DFT results

- KLaSiS4 (P21/m): r²SCAN (remark: doubtful) hole effective mass m_h* harmonically averaged over directions 0.714 m_e
- ordered Ga0.75Al0.25N (P3m1, trigonal), +1.6% uniaxial deformation along [0001]: PET-OMAD-S (machine-learned potential) atomic volume 11 Å³/atom
- ZrNb (R-3m): LDA DOS near E_F (about ±0.2 eV) 1.537 states/eV per atom, mean Fermi velocity ⟨v_F⟩ 4.696 10⁵ m/s
- W2MoSnS8 (P-6m2, hexagonal): rev-vdW-DF2 lattice parameter along the a axis 3.273 Å, c 24.54 Å, crystal density 6.118 g/cm^3, mean NN distance 2.460 Å
- HfTaNbC3 (P-3m1, trigonal), P-3m1-ordered, unlike-pair fraction 0%: PBE atomic volume 12 Å³/atom
- La2OSe2 (Pnma), on the lattice of Gd2OSe2: LDA calculated band gap E_g 1.2 eV
- ordered Sc0.5Ga0.5N (P4/mmm, tetragonal), uniaxial ε_[100] = -2.4%, ε_⊥ = 0: r²SCAN ΔE vs. the undeformed cell 9.071 meV atom⁻¹, uniaxial stress σ (positive in tension) -11.48 GPa
- zinc blende gallium monoarsenide (F-43m, cubic), +3% uniaxial deformation along [110]: RPBE atomic volume 26 Å³/atom [lab value: unstrained GaAs (F-43m): volume 22.59 Å³/atom (diffraction)]
- PtCoO2 (R-3m): PBE (remark: doubtful) DOS near E_F (about ±0.2 eV) 0.150 states/eV per atom
- Mn2Fe3Co3 (Pmm2, orthorhombic): PBEsol (remark: doubtful) atomic volume 10 Å³/atom
- MnCoNi (P3m1, trigonal), +1.5% (0001) biaxial strain: r²SCAN DOS near E_F (about ±0.2 eV) 0.979 states/eV per atom, mean Fermi velocity ⟨v_F⟩ 2.168 10⁵ m/s, spin polarisation near the Fermi level -52.64 %, maximum spin magnetic moment on a single atom 3.075 μ_B
- SrAu5 (P6/mmm, hexagonal), -0.75% uniaxial deformation along [0001]: PET-OMat-S (machine-learned potential) lowest optical-branch frequency at the BZ center (negative for an imaginary mode) 36.51 cm-1
- Ir2NiRhAl8 (C222, orthorhombic): PBE formation energy per atom -0.6 eV/atom
- Ti6InPb (P-6m2), -3% biaxial strain in the (11-20) plane: PET-OMAD-S (machine-learned potential) ΔE vs. the undeformed cell 6.667 meV atom⁻¹, mean in-plane normal stress in the tension-positive convention -2.841 GPa
- Mg2Sb3AsO12 (Cmm2, orthorhombic): MACE-MPA-0 (machine-learned potential) (remark: without LO-TO splitting) highest phonon wavenumber at q = 0 (without LO–TO splitting) 764 cm-1
- MoAg (Cmmm), +1% uniaxial strain along [001]: rSCAN DOS near E_F (about ±0.2 eV) 0.683 states/eV per atom, mean Fermi velocity ⟨v_F⟩ 5.721 10⁵ m/s